Computed values

crystal  space group  case  functional  remark  result  lab value
ReRh2 intermetallic  Immm, orthorhombic  -  HSE06  -  V/N 13.7 A^3/atom  -
palladium zinc phosphide (Pd5ZnP)  P4/mmm, tetragonal  -  r2SCAN+D3(BJ)-ATM  -  N(E) within ~0.2 eV of E_F 0.337 states/eV per atom  -
YScPdZn intermetallic  Amm2, orthorhombic  -  optB88-vdW  -  N(E) within ~0.2 eV of E_F 0.917 states/eV per atom; average Fermi velocity 2.829 10⁵ m/s  -
Fe3Zn intermetallic  Pm-3m, cubic  -  MACE-MPA-0 (machine-learned potential)  -  formation enthalpy 0.04 eV atom⁻¹  -
LaAuSn intermetallic  F-43m, cubic  -  LDA  -  formation enthalpy -0.91 eV atom⁻¹  -
scandium copper telluride (ScCuTe2)  P-42_1m, tetragonal  -  r2SCAN+D3(BJ)  -  direction-averaged hole mass m_h (harmonic mean) 0.263 m_e  -
CaMgPt2Al intermetallic  I-4m2, tetragonal  -  PBEsol  without LO-TO splitting  maximum zone-center phonon frequency (no LO-TO splitting) 341 cm-1  -
cobalt nickel silicide (Co3NiSi8)  Pm-3m, cubic  +1.5% biaxial strain in the (110) plane  GFN1-xTB (tight binding)  -  E_strained − E_unstrained 3.299 meV atom⁻¹; average in-plane stress (tensile positive) 2.297 GPa  -
ZnSn2  C2/m  -  PBEsol  -  formation enthalpy 0.09 eV atom⁻¹  -
stannite Cu2HgSnTe4  -  -  PBEsol  without LO-TO splitting  maximum zone-center phonon frequency (no LO-TO splitting) 184 cm-1  -
lanthanum aluminum telluride (La2AlTe)  P4/mmm, tetragonal  -  PBEsol  -  formation enthalpy -0.82 eV atom⁻¹  -
Ru2NiGa intermetallic  P4/mmm, tetragonal  -  PBEsol  -  compression modulus 256 GPa  -
ordered Mg0.5Cd0.25Hg0.25Te  P3m1, trigonal  -  TASK  -  direction-averaged hole mass m_h (harmonic mean) 0.287 m_e  -
Ta5Rh  P4/mmm  +2% biaxial strain in the (001) plane  r2SCAN  -  unit cell dimension a 3.323 Å; lattice parameter c 9.543 Å; calculated density 15.88 g cm⁻³; avg. NN distance r_NN 2.829 Å; shortest Ta–neighbor distance in the first coordination shell 2.807 Å; distance from Ta to its farthest first-shell neighbor 3.323 Å  -
Cr4Ru intermetallic  I4/m, tetragonal  -1% biaxial strain in the (001) plane  HSE06  without LO-TO splitting  maximum zone-center phonon frequency (no LO-TO splitting) 347 cm-1  -
Ga2AlNSb2  Imm2, orthorhombic  -  HSE06  -  formation enthalpy -0.17 eV atom⁻¹  -
PtZnAgSb  F-43m  -  AM05  -  N(E) within ~0.2 eV of E_F 0.537 states/eV per atom; average Fermi velocity 5.596 10⁵ m/s  -
ordered SnZn2Se0.5Te2.5  P3m1, trigonal  -  LDA  doubtful: it includes the strain energy of another functional's geometry  formation enthalpy -0.21 eV atom⁻¹  -
K2CN2  C2/m, monoclinic  -  HSE06  -  mean distance d_avg of the 6 nearest atoms from the K site 2.899 Å  -
InSbO3  R3m  -  vdW-DF-C09  -  direction-averaged hole mass m_h (harmonic mean) 1.868 m_e  -
rubidium thallium potassium hydride (Rb2TlKH4)  Cmmm, orthorhombic  -  revPBE0  -  compression modulus 12 GPa  -
D022 VNi3  -  -  HSEsol  -  N(E) within ~0.2 eV of E_F 0.340 states/eV per atom; average Fermi velocity 4.753 10⁵ m/s  -
cinnabar-type HgSe  -  -1.5% biaxial strain in the (11-20) plane  rVV10  -  V/N 27.1 A^3/atom  unstrained HgSe (F-43m): volume 27.98 Å³/atom (diffraction)
Ca3AgIn2 intermetallic  P4/mmm, tetragonal  -  vdW-DF3-opt2  -  N(E) within ~0.4 eV of E_F 0.546 states/eV per atom  -
gadolinium copper manganese germanide (GdCuMnGe2)  I-4m2, tetragonal  -  HSE06  -  N(E) within ~0.2 eV of E_F 0.298 states/eV per atom; spin polarisation in the vicinity of the Fermi level -47.30 %; maximum site-projected spin moment 7.150 Bohr magnetons  -
Ti2Ru3Bi2  R3m  -  PBEsol  -  softest optical mode frequency at q = 0 (negative if unstable) 86.67 cm-1  -
zinc indium fluoride (ZnInF6)  R-3, rhombohedral  +1.8% shear strain between [0001] and [1-100]  PET-MAD-S 1.6 (machine-learned potential)  -  E_strained − E_unstrained 0.553 meV atom⁻¹; tangential stress 0.718 GPa  -
MoAg2Cu intermetallic  I4/mmm, tetragonal  -  HSE06  -  computed E_g 0.00 eV  -
IrCo2Al3 intermetallic  P4/mmm, tetragonal  -  r2SCAN  -  net spin moment 0.11 Bohr magnetons per atom  -
ordered HfTa0.5Nb0.5C2  Cmmm, orthorhombic  -  r2SCAN  -  computed E_g 0.00 eV  -
Mn2FeAl3 intermetallic  P4/mmm, tetragonal  -  PBEsol+DMFT  -  maximum PM-phase persistent d-shell moment 2.127 Bohr magnetons; largest instantaneous d-shell magnetic moment 2.669 Bohr magnetons  -
silver zinc gallium selenide (AgZn2GaSe4)  I-42m, tetragonal  +2.4% uniaxial strain along [110]  HSE06  without LO-TO splitting  maximum zone-center phonon frequency (no LO-TO splitting) 247 cm-1  -